DFT (LDA) run on tetragonal YTi2S4I [P4/mmm, no. 123], (001) biaxial strain, ε = -1% finished: DOS near EF (about ±0.2 eV) = 0.654 states/eV per atom
DFT-PBEsol run on trigonal Ta3W2CN4 [P3m1, no. 156] finished: DOS near EF (about ±0.2 eV) = 0.233 states/eV per atom
DFT-PBEsol run on tetragonal palladium manganese antimonide (Pd5Mn2Sb) [I4/mmm, no. 139] finished: DOS near EF (about ±0.2 eV) = 0.414 states/eV per atom, largest local spin magnetic moment μ_spin = 3.696 Bohr magnetons
hybrid DFT (HSE06) run on tetragonal Ti3Mo4 intermetallic [I4/mmm, no. 139] finished: DOS near EF (about ±0.2 eV) = 0.735 states/eV per atom
DFT-PBEsol run on tetragonal lanthanum silicide (La3Si2) [P4/mbm, no. 127], with the lattice vectors of Pu3Si2 finished: DOS near EF (about ±0.2 eV) = 1.054 states/eV per atom
mBEEF run on orthorhombic TiAgCoCu intermetallic [Pmmm, no. 47] finished: DOS near EF (about ±0.2 eV) = 0.928 states/eV per atom, average vF = 2.559 10⁵ m/s
LDA (VWN) run on GdSc2ZnN [P4/mmm], at 10 GPa finished: DOS near EF (about ±0.2 eV) = 0.747 states/eV per atom, spin polarization near EF = -19.55 %, largest local spin magnetic moment μ_spin = 6.966 Bohr magnetons
DFT (LDA) run on Ru3CoAl4 [Cmmm] finished: DOS near EF (about ±0.2 eV) = 0.719 states/eV per atom
DFT-PBEsol run on tetragonal magnesium indium tin antimonide (MgInSnSb) [P4mm, no. 99], uniaxial strain ∥ [001]: -1.5% (remark: doubtful) finished: DOS near EF (about ±0.2 eV) = 0.443 states/eV per atom, average vF = 9.383 10⁵ m/s, E_strain = 0.768 meV per atom
LDA (VWN) run on B19 TiAu martensite, uniaxial strain ∥ [010]: +1.5%, transverse dimensions constant finished: DOS near EF (about ±0.2 eV) = 1.206 states/eV per atom, average vF = 2.523 10⁵ m/s, spin polarization near EF = 4.76 %, largest local spin magnetic moment μ_spin = 0.432 Bohr magnetons [measured: unstrained TiAu (orthorhombic Pmma): ordered moment 0.15 μB (for Ti, neutron diffraction)]
AM05 run on tetragonal titanium molybdenum germanide (Ti2MoGe2) [P4/mbm, no. 127] finished: DOS near EF (about ±0.2 eV) = 0.402 states/eV per atom
rMS-RPBEl run on TaNbV2O6 [R3], no spin finished: DOS near EF (about ±0.2 eV) = 0.887 states/eV per atom
DFT (r2SCAN) run on tetragonal Sc4CoCu3 intermetallic [P4/mmm, no. 123], biaxially strained by -3.6% in the (001) plane, cell otherwise fixed finished: DOS near EF (about ±0.2 eV) = 0.621 states/eV per atom, spin polarization near EF = 3.37 %, orbital part of the moment on the most strongly magnetic element = 0.028 Bohr magnetons, mean biaxial stress (tension positive) = -8.950 GPa
DFT (r2SCAN) run on tetragonal Ni5FeCo4 intermetallic [P4/mmm, no. 123], with the lattice vectors of Mn5FeCo4 finished: DOS near EF (about ±0.2 eV) = 1.090 states/eV per atom, spin polarization near EF = -73.57 %, second-order elastic constant C11 = 146.2 GPa, second-order elastic constant C12 = 153.5 GPa, second-order elastic constant C13 = 150.9 GPa, second-order elastic constant C33 = 160.0 GPa
AM05 run on monoclinic Mn2SiGe [P2_1, no. 4], (001) biaxial strain, ε = +1.6% finished: DOS near EF (about ±0.2 eV) = 0.808 states/eV per atom, spin polarization near EF = -27.01 %, largest local spin magnetic moment μ_spin = 1.168 Bohr magnetons
BEEF-vdW run on monoclinic Sr2AuZn intermetallic [P2_1/m, no. 11], (001) biaxial strain, ε = +1.5% finished: DOS near EF (about ±0.2 eV) = 0.680 states/eV per atom
vdW-DF3-opt1 run on monoclinic WNb2Ge2Si4 [C2/m, no. 12] finished: DOS near EF (about ±0.2 eV) = 0.277 states/eV per atom
DFT-PBEsol run on ScNi3B2 [P6/mmm] finished: DOS near EF (about ±0.2 eV) = 0.634 states/eV per atom
DFT (r2SCAN) run on trigonal indium silicide (In2Si7) [P-31m, no. 162] finished: DOS near EF (about ±0.2 eV) = 0.364 states/eV per atom
LDA+SOC run on trigonal GaB2NSb2 [P3m1, no. 156] finished: DOS near EF (about ±0.2 eV) = 0.085 states/eV per atom
DFT (LDA) run on trigonal Ag2SnSTe2 [P3m1, no. 156], with the lattice vectors of In2SnSTe2 finished: DOS near EF (about ±0.2 eV) = 0.768 states/eV per atom
DFT-PBEsol run on CrNiAl2 [P4/mmm] finished: DOS near EF (about ±0.2 eV) = 0.606 states/eV per atom, average vF = 3.532 10⁵ m/s, spin polarization near EF = 18.69 %, G_Hill = 79.38 GPa, Hill Young's modulus EH = 202.4 GPa, second-order elastic constant C11 = 203.4 GPa
SOGGA11 run on Ag5Zn3 [P4/mmm] finished: DOS near EF (about ±0.2 eV) = 0.276 states/eV per atom
mBEEF run on tetragonal Hf2OCl5 [I4/mmm, no. 139], (001) biaxial strain, ε = -1% finished: DOS near EF (about ±0.2 eV) = 0.316 states/eV per atom
GAM run on rhombohedral CrP2Se6 [R3, no. 146], biaxially strained by +3% in the (0001) plane, cell otherwise fixed finished: DOS near EF (about ±0.2 eV) = 0.536 states/eV per atom, spin polarization near EF = 89.04 %, largest local spin magnetic moment μ_spin = 3.084 Bohr magnetons
DFT-PBEsol run on tetragonal francium copper chloride (Fr2CuCl5) [P4/mmm, no. 123], (001) biaxial strain, ε = -0.75% finished: DOS near EF (about ±0.2 eV) = 0.509 states/eV per atom, spin polarization near EF = 38.75 %, E_strain = 0.231 meV per atom, mean biaxial stress (tension positive) = -0.109 GPa
DFT (r2SCAN) run on La2Ir5PtCd [Cm], at 10 GPa finished: DOS near EF (about ±0.2 eV) = 0.821 states/eV per atom
DFT (LDA) run on rhombohedral manganese telluride (MnTe2) [R-3m, no. 166] finished: DOS near EF (about ±0.2 eV) = 0.705 states/eV per atom, spin polarization near EF = -1.51 %, largest local spin magnetic moment μ_spin = 3.079 Bohr magnetons [measured: MnTe2 (Pa-3): ordered moment 4.28 μB (for Mn, 4 K, neutron diffraction)]
OFR2 run on rhombohedral Hf2MnCo3 intermetallic [R-3m, no. 166], (0001) biaxial strain, ε = -1.5% finished: DOS near EF (about ±0.2 eV) = 1.167 states/eV per atom, spin polarization near EF = -4.96 %, largest local spin magnetic moment μ_spin = 2.195 Bohr magnetons
r2SCAN+D3(BJ) run on trigonal titanium tin selenide (Ti2SnSe6) [P-31m, no. 162] finished: DOS near EF (about ±0.2 eV) = 0.209 states/eV per atom, G_Hill = 19.61 GPa, Hill Young's modulus EH = 49.80 GPa, second-order elastic constant C11 = 102.8 GPa, second-order elastic constant C12 = 35.71 GPa, second-order elastic constant C13 = 17.52 GPa
DFT-PBEsol run on tetragonal barium ruthenium tin oxide (BaRu2SnO6) [P4/mmm, no. 123] finished: DOS near EF (about ±0.2 eV) = 0.634 states/eV per atom, spin polarization near EF = -8.02 %, largest local spin magnetic moment μ_spin = 0.797 Bohr magnetons
WC run on trigonal lutetium carbide (Lu3C2) [P-3m1, no. 164], with the lattice vectors of Sc3C2 finished: DOS near EF (about ±0.2 eV) = 0.732 states/eV per atom